- sphalerite (ZnS), Ga$_\text{Zn}$ center, 1 in 16: PBE+D3(BJ) total magnetization of the cell 0.926 μ_B, largest atomic spin magnetic moment 0.401 μ_B
- trigonal Zn$_2$SeTe (P3m1): DFT (PBE) lattice parameter a 4.204 angstrom, lattice parameter c 20.67 angstrom
- trigonal Zn$_3$SeTe$_2$ (P3m1), Ga$_\text{Zn}$ center (site 5 of 6), 16.7% Ga: r2SCAN meta-GGA computed max. energy gap near E$_F$ 0.643 eV, computed electronic gap between occupied and empty levels 0.000 eV
- trigonal ZnSrBaAs$_2$ (P3m1), (11$\bar{2}$0) surface, 8.7 Å film: DFT-LDA (remark: doubtful: it includes the strain energy of another functional's geometry) surface energy per unit area 0.57 J m⁻²
- Y2TaNbO8 (C2), neutral O vacancy (site 3 of 4), 24-atom cell: DFT (PBEsol) largest host-atom relaxation distance 0.241 angstrom
- cubic Sn$_2$PbBaO$_6$ (Fm$\bar{3}$m): MACE-MPA-0 (machine-learned potential) bulk modulus B$_0$ 127 GPa
- fluorite-type NiSi$_2$: r2SCAN meta-GGA average volume per atom 13.0 Å³/atom [lab value: volume = 13.17 Å³/atom (diffraction)]
- monoclinic MoWO$_6$ (Pc), vanadium at the tungsten position, 1 in 4: revPBE (remark: doubtful) total magnetization of the cell 0.376 μ_B, largest atomic spin magnetic moment 0.038 μ_B
- CoPdGeSi (P21), (001) surface, 9.4 Å film: MACE-MPA-0 (machine-learned potential) surface energy per unit area 1.00 J m⁻²
- trigonal Sc$_2$Ge$_2$Te$_5$ (P$\bar{3}$m1), Sb$_\text{Te}$ center (next to 3 Sc), 1 in 20: SevenNet-l3i5 (machine-learned potential) (remark: doubtful: it includes the strain energy of another functional's geometry) substitution energy E$_{sub}$ 1.82 eV
- rhombohedral ScInNP (R3m), (11$\bar{2}$0) surface, 5.6 Å film: DFT (PBEsol) E$_{vac}$ − E$_{CBM}$ 3.88 eV
- orthorhombic GeSc$_2$SeTe$_3$ (Imm2), (010) surface, 8.8 Å film: DFT (PBE) E$_{vac}$ − E$_{CBM}$ 4.08 eV